Calculated properties

According to PBE0, Hg4ZnSSe4 (R3m) has a computed smallest valence-to-conduction band gap at the same k-point of 0.715 eV.

As measured, Cu2ZnSnSe4 (I-4) has a band gap of 1.0 eV (kesterite, approximate value). At the HISS+SOC level, kesterite Cu2ZnSnSe4 shows a computed smallest valence-to-conduction band gap at the same k-point of 1.089 eV.

Measurements on unstrained ZnO (wurtzite, P63mc) find a band gap of 3.35 eV (300 K, direct). At the GW (G₀W₀@HSE06) level, ZnO (P3m1) (under biaxial strain of -1.2% in the (0001) plane) shows a computed smallest valence-to-conduction band gap at the same k-point of 2.982 eV.

Experimentally, SrNb2O6 (P21/c) has a band gap of 4.18 eV (powder, UV-vis diffuse reflectance absorption edge). According to SCAN, SrNb2O6 (C2/m) has a computed smallest valence-to-conduction band gap at the same k-point of 4.022 eV.

At the DFT-HSE06 level, CsIF6 (R-3m) shows a computed smallest valence-to-conduction band gap at the same k-point of 5.335 eV.

According to DFT-r2SCAN, In2TeS (Pmn21) (+2.4% uniaxial strain along [001], other dimensions held) has a computed smallest valence-to-conduction band gap at the same k-point of 1.449 eV.

At the DFT (LDA) level, CsAuCaTe2 (Cmme) shows a computed smallest valence-to-conduction band gap at the same k-point of 1.418 eV.

According to HISS+SOC, Zn5CdS2Se4 (P1) has a computed smallest valence-to-conduction band gap at the same k-point of 2.797 eV and a reciprocal of the direction-averaged inverse hole effective mass of 0.329 m₀.

Measurements on unstrained CaO (NaCl type, Fm-3m) find a smallest direct gap of 6.88 eV (single crystal, 2 K, direct gap at X point). According to LDA (VWN), CaO (-3% [110] uniaxial strain) has a computed smallest valence-to-conduction band gap at the same k-point of 3.751 eV.

At the DFT-HSE06 level, ilmenite-type CaSnO3 shows a computed smallest valence-to-conduction band gap at the same k-point of 5.112 eV.

At the HISS level, Ge5Si7 (P3m1) shows a computed smallest valence-to-conduction band gap at the same k-point of 1.899 eV.

According to DFT-HSE06, CdHg5S2Se4 (P1) has a computed smallest valence-to-conduction band gap at the same k-point of 0.252 eV.